{"formula": "C54 titanium disilicide", "sg": "#70", "case": "pressure: 12 GPa", "lab value": "TiSi2 (Fddd) at ambient pressure: volume 14.14 Å³/atom (diffraction)", "xc": "DFT-PBEsol", "volume per atom [A^3/atom]": 12.9}